formula; symmetry; system; lab value; method; result
IrYGe2; Immm, #71; -; -; r2SCAN; √⟨v_F²⟩ 5.20 10⁵ m/s
KZnScTe3; Cmmm; -; -; r2SCAN, of the electrons alone, at long wavelengths; "optical index n 2.641; optical birefringence 0.605"
ZrK2S3; C2/c, #15; -; -; r2SCAN+rVV10; net magnetization 0.0 μB per atom
purple plague (Al2Au); -; element: Al; -; r2SCAN, harmonic; "lowest optical phonon frequency ω_opt(Γ) in r2SCAN (< 0 if imaginary) 231 cm^-1; maximum Γ-point phonon frequency ω_max (r²SCAN, no non-analytic term correction) 260 cm^-1; lowest wavenumber of the cell-doubling phonons calculated with r2SCAN (negative if imaginary) 64 cm^-1; largest imaginary phonon frequency (r2SCAN, given as negative, 0 if none) 0 cm^-1; ω_max (r2SCAN) 326 cm^-1; ⟨ω_ph⟩ (r2SCAN) 204 cm^-1"
Pt3La; Pm-3m, #221; compare: elements; volume = 16.91 Å³/atom (diffraction); PBEsol; "volume calculated with the PBEsol functional 18.10 A^3/atom; E_f (PBEsol) -0.805 eV/atom"
NbKO2F2; P21/m, #11; -; -; HSE06; calculated VBM–CBM gap 5.3 eV
W2PbO2Cl6; Immm, #71; -; -; r2SCAN+rVV10; "minimum plasma energy over polarizations 0.15 eV; solar absorptivity of a planar surface 67 %; Q_LSP (−ε′/ε″) at 633 nm 0.00; optical reflectivity at a wavelength of 633 nm 23 %"
Sc6PtCl10; C2/m, #12; -; -; r2SCAN+rVV10; volume 23 A^3/atom
Mg2BaSb2; P-3m1, #164; -; -; HSE06; calculated direct band gap 2.15 eV
Al(HF2)F2; Cccm; -; -; HSE06; calculated VBM–CBM gap 10.2 eV
Al2LiKSb2; P3m1, #156; -; -; r2SCAN, averaged at 300 K; mean hole effective mass m_h* 0.38 m_e
AlSr2SiC6; P-6m2, #187; -; -; PBEsol; calculated VBM–CBM gap 0.0 eV
Ag2BaSb2; P4/nmm, #129; -; -; r2SCAN, from the Fermi surface; average Drude plasma frequency 4.13 eV
Rb2InAlAs4; P42/m; -; -; r2SCAN+rVV10; calculated direct band gap 1.57 eV
W4Mg3Cs2O16; I-42d, #122; -; -; r2SCAN; enthalpy of formation -2.5 eV/atom
TlGeI2Br; Pc, #7; -; -; r2SCAN with spin-orbit coupling; energy gap from the r2SCAN meta-GGA with spin-orbit interaction 1.05 eV